First-principles data

Within DFT-PBE, the (001) surface of NiWO4 (space group P2/c) (5.0 Å film) is found to have a largest local spin magnetic moment μ_spin of 1.565 Bohr magnetons.

Within DFT-PBEsol, the (11-20) surface of EuSrAsI (space group R3m) (4.5 Å film) is found to have a largest local spin magnetic moment μ_spin of 6.658 Bohr magnetons.

A neutral O vacancy (site 2 of 3) in ZrTi3O8 (space group C222) (36-atom cell) was studied in DFT (r2SCAN), where its largest local spin magnetic moment μ_spin equals 0.223 Bohr magnetons.

Within PBE+U, Ca2Mn2O8Ti (space group #12) is found to have a largest local spin magnetic moment μ_spin of 3.086 Bohr magnetons.

KMnP(100) surface (space group #129) (d_slab = 5.7 Å) was studied in DFT-PBE (remark: not the ground state), where its largest local spin magnetic moment μ_spin equals 2.767 Bohr magnetons.

BC15Li16 (space group #42) was studied in r2SCAN+D3(BJ), where its largest local spin magnetic moment μ_spin equals 0.149 Bohr magnetons.

NiO (space group #166) was studied in PBE+U, where its largest local spin magnetic moment μ_spin equals 1.639 Bohr magnetons. In the lab, it shows an ordered moment of 2 μB (rhombohedral, for Ni, neutron diffraction).

Within DFT-PBEsol, a neutral Pb-on-Se antisite (site 2 of 3) in Pb2SeTe (space group P1) (24-atom cell) is found to have a largest local spin magnetic moment μ_spin of 0.013 Bohr magnetons.

RbVCl3 (space group P63/mmc) was studied in DFT (r2SCAN), where its largest local spin magnetic moment μ_spin equals 2.650 Bohr magnetons. Measurements on it find an ordered moment of 2.3 μB (for V, extrapolated to 0 K).

The O_As defect in a sheet of AsB (1 in every 16 substituted) was studied in DFT-PBEsol, where its largest local spin magnetic moment μ_spin equals 0.046 Bohr magnetons.

Within DFT-PBEsol, NiAlF5 (space group C2/m) is found to have a largest local spin magnetic moment μ_spin of 1.636 Bohr magnetons.

A nanosheet of Cl6CrTi (space group #5) (1L) was studied in DFT (LDA), where its largest local spin magnetic moment μ_spin equals 2.855 Bohr magnetons.

rutile-type F2Mn was studied in LAK, where its largest local spin magnetic moment μ_spin equals 4.605 Bohr magnetons. Experimentally, it has an ordered moment of 5 μB (rutile, for Mn).

CrCuO2 (space group #12) was studied in AM05, where its largest local spin magnetic moment μ_spin equals 2.558 Bohr magnetons. Experiment gives CrCuO2 (R-3m) an ordered moment of 2.8 μB (single crystal, for Cr, 5 K, neutron diffraction).

The Cu_Mg defect (site 1 of 4) in GeMg4O8Si (space group #46) (1 in every 8 substituted) was studied in DFT-PBE, where its largest local spin magnetic moment μ_spin equals 0.606 Bohr magnetons.

O8TiV3 (space group #65) was studied in hybrid DFT (HSE06), where its largest local spin magnetic moment μ_spin equals 0.837 Bohr magnetons.

The V_N^{×} defect in wurtzite AlN (space group #186) (36-atom supercell at -1.5% (0001) epitaxial strain) was studied in DFT-PBE, where its largest local spin magnetic moment μ_spin equals 0.087 Bohr magnetons.

VZr2NbO8 (space group I-4) was studied in DFT-PBEsol, where its largest local spin magnetic moment μ_spin equals 1.327 Bohr magnetons.

Within DFT-PBE, In16O23N (space group P1) is found to have a largest local spin magnetic moment μ_spin of 0.874 Bohr magnetons.

Within HSE03, ilmenite NiO3Ti (space group #148) is found to have a largest local spin magnetic moment μ_spin of 1.705 Bohr magnetons. When NiO3Ti (R-3) is measured, the ordered moment is 2.2 μB (trigonal, for Ni, 4.2 K).

Within DFT-PBEsol, grattarolaite (Fe3O7P) (remark: not the ground state) is found to have a largest local spin magnetic moment μ_spin of 4.045 Bohr magnetons. In experiments on it, the ordered moment is 4.3 μB (rhombohedral, non-centrosymmetric, powder, for Fe).

Within DFT (r2SCAN), CoLi2O4Ti (space group #12) is found to have a largest local spin magnetic moment μ_spin of 2.554 Bohr magnetons.

Within DFT (LDA), CrNaSSe (space group #160) is found to have a largest local spin magnetic moment μ_spin of 2.955 Bohr magnetons.

Within DFT (LDA), LiMnO4P(100) surface (space group #82) (d_slab = 4.8 Å) is found to have a largest local spin magnetic moment μ_spin of 4.545 Bohr magnetons.

Within DFT-PBE, CoFe (space group #221) is found to have a largest local spin magnetic moment μ_spin of 2.746 Bohr magnetons. Experiment gives it an ordered moment of 2.8 μB (for Fe, ordered alloy, approximate, neutron diffraction and magnetization).

AlCl2CrO2 (space group #25) was studied in LDA+U, where its largest local spin magnetic moment μ_spin equals 3.025 Bohr magnetons.

Within LDA+U, a nanosheet of Cr2GeSiTe6 (space group #146) (4-layer slab) is found to have a largest local spin magnetic moment μ_spin of 3.485 Bohr magnetons.

AlFeO3 (space group #155) was studied in BLYP, where its largest local spin magnetic moment μ_spin equals 3.702 Bohr magnetons.

The V_C^{×} defect in lonsdaleite (C) (space group #194) (72 atoms/cell) was studied in DFT (r2SCAN), where its largest local spin magnetic moment μ_spin equals 0.328 Bohr magnetons.

Within DFT (r2SCAN), BaMn2Sb2 (space group I4/mmm) is found to have a largest local spin magnetic moment μ_spin of 4.154 Bohr magnetons. Measurements on it find an ordered moment of 3.83 μB (for Mn, at 6 K, by neutron diffraction, on a single crystal).

Mn2O7V2 (space group #12) was studied in PBE+U, where its largest local spin magnetic moment μ_spin equals 4.381 Bohr magnetons. Experimentally, Mn2O7V2 (alpha, triclinic, P-1) has an ordered moment of 5.19 μB (single crystal, for Mn, 4 K, single-crystal neutron diffraction refinement).

A (001) slab of MnTe2 (around 8 angstroms thick, outermost manganese swapped out for titanium) was studied in DFT (LDA), where its largest local spin magnetic moment μ_spin equals 3.500 Bohr magnetons.